Calculated properties

crystal; symmetry; system; method; result; expt.
Ni₉ScY₂; R3̄m, No. 166; P = 1.5 GPa; DFT (PBEsol); "cell parameter a 4.812 angstrom; cell length c 23.95 angstrom; calculated density 7.789 g/cc; mean nearest-neighbour (NN) spacing 2.487 angstrom; shortest Ni nearest-neighbour distance 2.383 angstrom; longest Ni–neighbour distance in the first coordination sphere 3.092 angstrom"; -
SO₂; Aea2, No. 41; +1% [010] uniaxial strain; HSE06+D3; "cell parameter a 6.078 angstrom; cell parameter along the b axis 6.014 angstrom; cell length c 6.261 angstrom; calculated density 1.859 g/cc; mean nearest-neighbour (NN) spacing 1.423 angstrom; shortest S nearest-neighbour distance 1.423 angstrom"; "SO2 (Aea2): a = 6.07, b = 5.94, c = 6.14 Å (143 K, diffraction, on the paper's own axes); unstrained SO2 (phase not stated): density 1.9 g/cm³"
Sc3HfCo4; Pmmm; +1.5% biaxial strain in the (001) plane; DFT (PBEsol); "cell parameter a 3.141 angstrom; cell parameter along the b axis 4.426 angstrom; cell length c 8.611 angstrom; calculated density 7.617 g/cc; mean nearest-neighbour (NN) spacing 2.647 angstrom; shortest Hf nearest-neighbour distance 2.617 angstrom"; -
TaHfO₄; P4/nmm, No. 129; P = 5 GPa; r2SCAN meta-GGA; "cell parameter a 3.533 angstrom; cell length c 9.885 angstrom; calculated density 11.40 g/cc; mean nearest-neighbour (NN) spacing 2.152 angstrom; shortest O nearest-neighbour distance 2.146 angstrom; longest O–neighbour distance in the first coordination sphere 2.506 angstrom"; -